When rock-salt magnesium selenide (Fm-3m) (+3.6% shear strain between [110] and [001]) is calculated with PBEsol, the ⟨dNN⟩ is 2.725 Å, the minimum distance from Se to its nearest neighbors is 2.725 Å and the maximum distance from Se to its first-shell neighbors is 2.725 Å.
When Be5Pt (F-43m) (on the lattice of Be5Co) is calculated with r²SCAN, the theoretical smallest direct gap is 0.917 eV.
We ran PET-OMat-S (machine-learned potential) on wurtzite AlN (P63mc) (at 8 GPa) and found that its volume per atom is 10.2 Å3/atom. Experimentally, AlN (P63mc) at ambient pressure has a volume of 10.43 Å³/atom (diffraction).
We ran RPBE on GaAl2As3 (I-4m2) and found that its hole eff. mass (directional harmonic avg.) is 0.193 m0.
We ran PBEsol on rock-salt lithium iodide (+2% uniaxial strain along [001]) and found that its density is 4.279 g/cm3, its ⟨dNN⟩ is 2.938 Å, its minimum distance from I to its nearest neighbors is 2.938 Å, its maximum distance from I to its first-shell neighbors is 3.009 Å and its mean lateral strain ε_lat is -0.424 %. In experiments on unstrained LiI (NaCl structure, Fm-3m), the density is 4.061 g/cm³ (298 K, X-ray density, X-ray diffraction).
When AlBNAs (R3m) is calculated with SCAN (remark: doubtful: it includes the strain energy of another functional's geometry), the E_form is -0.71 eV per atom.
When MoAl2 (P4/mmm) is calculated with WC, the DOS within ~0.2 eV of EF is 0.497 states/eV per atom and the mean magnitude of the group velocity on the Fermi surface is 4.211 10⁵ m/s.
When 3R-copper indium oxide is calculated with LDA, the electron effective mass m* is 0.49 m0.
When rock-salt KCl (Fm-3m) (at 2 GPa) is calculated with PBE0@PBE, the theoretical bandgap energy is 7.66 eV. In the lab, KCl (Fm-3m) at ambient pressure shows a band gap of 8.7 eV.
We ran PBEsol on SrZn2P2 (P-3m1) and found that its theoretical bandgap energy is 0.70 eV. As measured, it has an optical gap of 1.7 eV (an indirect gap, at an unstated temperature, from a diffuse-reflectance Tauc plot, on a powder).
We ran LDA on zinc-blende BeSe (F-43m) (at 10 GPa) (remark: without LO-TO splitting) and found that its highest-frequency Γ mode without LO–TO splitting is 594 cm^-1. In experiments on BeSe (F-43m), the highest zone-centre phonon is 501 cm⁻¹ (film, Raman scattering).
We ran PBE on Au (Fm-3m) and found that its C11 is 156.8 GPa, its C12 is 134.4 GPa, its C44 is 39.09 GPa, its isotropic Poisson ratio (VRH) is 0.421, its polycrystalline longitudinal sound velocity is 3.108 km/s and its shear sound speed (polycrystalline) is 1.149 km/s. In experiments on Au (Fm-3m), the C11 is 192.9 GPa (fcc, single crystal, 298 K), the C12 is 157 GPa (fcc, single crystal, 298 K), the C44 is 42.4 GPa (cubic, single crystal, 298 K, adiabatic), the Poisson's ratio is 0.44 (293 K), the longitudinal speed of sound is 3.24 km/s (polycrystal, 295 K) and the transverse speed of sound is 1200 m/s (293 K, hard drawn).
When ZrPtGe (F-43m) (at 12 GPa) is calculated with PET-OMAD-S (machine-learned potential), the average lattice thermal conductivity at room temperature is 20.51 W/(m·K) and the Tr(κL)/3 at room temperature with zero isotopic mass variance is 21.31 W/(m·K).
We ran EAM (force field) on MoWAl6 (P4/mmm) (remark: doubtful: it relaxed to a cell whose proportions differ from the given one's by over 8%) and found that its lowest optical-branch frequency at the BZ center (negative for an imaginary mode) is 74.07 cm^-1.
We ran PBEsol on AlB2-type LuB2 (P6/mmm) and found that its volume per atom is 10.9 Å3/atom. In experiments on it, the volume is 11.26 Å³/atom (diffraction).
We ran PBE on sphalerite zinc selenide (-1% uniaxial strain along [111]) and found that its theoretical smallest direct gap is 1.209 eV. Experimentally, unstrained ZnSe (zincblende, F-43m) has a band gap of 2.82 eV (direct).
We ran RPBE on NaNCS (R3m) and found that its volume per atom is 22.5 Å3/atom. As measured, NaNCS (Pnma) has a volume of 19.36 Å³/atom (diffraction).
We ran PBEsol on RuSi3O8 (Immm) (remark: not the ground state) and found that its DOS within ~0.4 eV of EF is 0.202 states/eV per atom, its spin polarisation of the electronic states near the Fermi level is -28.89 %, its largest local spin magnetic moment μ_spin is 1.157 μ_B and its ΔH_mix relative to SiO2 (P42/mnm) and RuO2 (P42/mnm) is 100.5 meV per atom.
We ran LAK on Li8SeO3 (Pm-3m) (remark: doubtful: it includes the strain energy of another functional's geometry) and found that its ΔH_mix relative to Li2O (Fm-3m) and Li2Se (Fm-3m) is 190.3 meV per atom.
When PtRu3 (Pmmm) (on the lattice of PtCu3) is calculated with PBEsol, the DOS within ~0.2 eV of EF is 0.880 states/eV per atom, the mean magnitude of the group velocity on the Fermi surface is 5.430 10⁵ m/s, the unscreened plasma energy averaged over polarisation directions is 9.015 eV and the direction-averaged ρλ is 4.335 10⁻¹⁶ Ω m².
When Ca4Te3S (Pm-3m) is calculated with revPBE, the theoretical bandgap energy is 1.66 eV.
We ran r²SCAN on delta-Al3Ni2 (P-3m1) and found that its DOS within ~0.2 eV of EF is 0.235 states/eV per atom.
When rock-salt lanthanum phosphide (at 8 GPa) is calculated with PET-OMAD-S (machine-learned potential) (remark: without LO-TO splitting), the highest-frequency Γ mode without LO–TO splitting is 178 cm^-1.
When zinc-blende cadmium selenide (F-43m) (+1% biaxial strain in the (001) plane, other dimensions held) is calculated with RPBE, the theoretical bandgap energy is 0.51 eV. In the lab, unstrained CdSe (zincblende, F-43m) shows a band gap of 1.7 eV (300 K).
We ran PBEsol on zinc-blende SnGe (+0.8% biaxial strain in the (001) plane) and found that its volume per atom is 28.7 Å3/atom.
We ran PBEsol on AlB2-type magnesium diboride (P6/mmm) (+1.6% uniaxial strain along [0001]) and found that its ρ0λ within the basal plane is 8.206 10⁻¹⁶ Ω m², its ρ0 × λ (∥ c) is 11.31 10⁻¹⁶ Ω m², its strain energy per atom is 2.049 meV per atom and its uniaxial stress σ (positive in tension) is 3.939 GPa.
When K (Im-3m) (at 2 GPa) is calculated with PBE+D3(BJ), the volume per atom is 51.8 Å3/atom. In experiments on K (Im-3m) at ambient pressure, the volume is 71.77 Å³/atom (66 K, diffraction).
We ran SCAN on 3C-silicon carbide (at 20 GPa) and found that its hole eff. mass (directional harmonic avg.) is 0.498 m0. Experiment gives SiC (3C, F-43m) at ambient pressure a hole mass of 0.45 m_e.
We ran HSE06@PBE on cubic NaO4Cl and found that its theoretical bandgap energy is 6.35 eV.
We ran PBEsol on Mg2STe (P-4m2) and found that its electron effective mass m* is 0.25 m0.
We ran WC on fluorite-type AuGa2 and found that its volume per atom is 19.0 Å3/atom. Experiment gives AuGa2 (Fm-3m) a volume of 18.57 Å³/atom (diffraction).
We ran PBE on sudburyite (palladium antimonide) and found that its volume per atom is 21.1 Å3/atom. As measured, it has a volume of 20.10 Å³/atom (diffraction).